Calculated properties

formula	symmetry	case	method	remark	result	experiment
lead diselenide	Pa-3	+2.4% (111) biaxial strain, out-of-plane dimension fixed	GFN1-xTB (tight binding)	-	lowest optical phonon at the zone centre (negative if imaginary) 38.89 cm⁻¹	-
Mn4CN	Fdd2	-	PBEsol	-	density of states within about 0.4 eV of the Fermi level 0.983 states/eV per atom; spin polarisation near the Fermi level 22.21 %; shear modulus (Hill average) 116.7 GPa; Young's modulus (Hill average) 297.2 GPa; highest zone-centre vibration of the computed cell 722.9 cm⁻¹; largest spin moment on one atom 1.663 μB	-
SnPd2Cu	Fm-3m	-	HSE06	-	density of states within about 0.2 eV of the Fermi level 0.307 states/eV per atom; mean Fermi velocity 11.46 10⁵ m/s	-
B2 cobalt monoaluminide	Pm-3m	+1% isotropic strain within the (111) plane	PBEsol	-	lowest optical phonon at the zone centre (negative if imaginary) 323.7 cm⁻¹	-
Ba2TeH2	I4/mmm	-	DD-r2SCANH	-	computed band gap 3.00 eV	-
SrRuCdH6	R3m	-	r2SCAN	without LO-TO splitting	top optical phonon 1879 cm⁻¹	-
Zn4Cd3Se7	R3m	-1% isotropic strain within the (0001) plane	r2SCAN+D4	-	energy relative to the unstrained cell 1.644 meV/atom; mean in-plane stress, positive in tension -1.069 GPa	-
Na2KSb	R3m	-	PBEsol	-	bulk modulus 12 GPa	-
BiHgRbCl6	P312	-	PBEsol+D3(BJ)	-	mean electron mass 1.07 electron masses	-
K4H3F	I4/mmm	-	r2SCAN	-	lowest optical phonon at the zone centre (negative if imaginary) 88.10 cm⁻¹	-
SnWO4	Pnna	+2.25% isotropic strain within the (100) plane	HSE06	-	longest distance from Sn to its first shell of neighbours 2.386 Å; strain normal to the (100) plane -1.104 %	-
TaCu3Se2Te2	Cmm2	-	PBEsol	-	lowest optical phonon at the zone centre (negative if imaginary) 64.55 cm⁻¹; mean lattice thermal conductivity at 300 K 4.571 W/(m K); mean lattice thermal conductivity at 300 K with a single isotope of each element 4.624 W/(m K)	-
SrBaNa2P2	P-4m2	-	HISS	-	bulk modulus 33 GPa	-
NbTiSSe3	P3m1	-	HSE06+D3(BJ)	-	computed band gap 0.00 eV	-
CrSbF6	R-3	sheared by +3% between the [1-100] and [0001] axes	HSE06	-	lowest optical phonon at the zone centre (negative if imaginary) 44.93 cm⁻¹	-
InY2CaC	P4/mmm	-	SevenNet-0 (machine-learned potential)	-	bulk modulus 66 GPa	-
LiCuPt2	Pmmm	-	MACE-MPA-0 (machine-learned potential)	-	energy of formation -0.32 eV per atom	-
Pd4S	P-421c	+2% uniaxial strain along [110]	PBEsol	-	lowest optical phonon at the zone centre (negative if imaginary) 57.76 cm⁻¹	-
Ga4PAsSb2	Amm2	-	PET-OMAD-S (machine-learned potential)	without LO-TO splitting	top optical phonon 314 cm⁻¹	-
Co5Fe4	I4/mmm	-	PBEsol	without LO-TO splitting	top optical phonon 284 cm⁻¹	-
spinel V2MgO4	Fd-3m	uniaxial strain ∥ [001]: +1.6%, transverse dimensions constant	PBEsol	not the ground state	density of states within about 0.4 eV of the Fermi level 0.648 states/eV per atom; spin polarisation near the Fermi level 76.41 %; largest spin moment on one atom 1.536 μB; energy relative to the unstrained cell 1.853 meV/atom; uniaxial stress, positive in tension 3.386 GPa	V2MgO4 (Fd-3m): ordered moment = 0.47 μB (for V, the component along c, at a low temperature, by neutron diffraction, on a single crystal)
Cu3TaS4	P-43m	-	r2SCAN	-	density 5.563 g/cm³; mean distance to the nearest neighbour 2.294 Å; lattice constant a 5.304 Å; mean distance from the Ta site to its 4 nearest neighbours 2.310 Å	a = 5.504 Å (powder)
Ag3Cu3Pt2	Fmmm	-	HSE06	doubtful: the cell and its end members may not have kept one structure	energy of mixing from PtCu3 and PtAg3 in the Pm-3m structure 61.75 meV/atom	-
GaAg2SrSi	I4mm	-	vdW-DF-cx	-	energy of formation -0.36 eV per atom	-
delta′-niobium(III) nitride	-	uniaxial [0001] strain of -0.8%	PBEsol	-	volume 10.4 Å³ per atom	unstrained NbN (P63/mmc): volume = 10.55 Å³/atom (diffraction)
Sc3FeO	Pm-3m	-1% biaxial strain in the (111) plane	r2SCAN	-	lowest optical phonon at the zone centre (negative if imaginary) 123.3 cm⁻¹	-
In3AlBa2Se4Te4	Pm	-	PET-MAD-S 1.6 (machine-learned potential)	-	shear modulus (Hill average) 12.23 GPa; Young's modulus (Hill average) 31.31 GPa; highest zone-centre vibration of the computed cell 347.5 cm⁻¹; energy of mixing from BaAl2Se2Te2 and BaIn2Se2Te2 in the Cccm structure 4.547 meV/atom; Poisson's ratio (Hill average) 0.280; longitudinal speed of sound in a polycrystal 2.833 km/s	-
NbW2VSi4	Pmm2	-	HSE06	-	computed band gap 0.00 eV	-
ordered Mg0.8Cd0.2Se	R3m	-	TM	-	volume 26.4 Å³ per atom	-
PtSeSO8	Cm	-	r2SCAN+D3(BJ)	-	computed smallest direct gap 2.373 eV	-
LiTaIrIn	F-43m	-	PBEsol	without LO-TO splitting	top optical phonon 410 cm⁻¹	-
ordered Mg0.5Hg0.5S	R-3m	-	HSE06+BSE	-	refractive index at 589 nm with excitons 2.706	-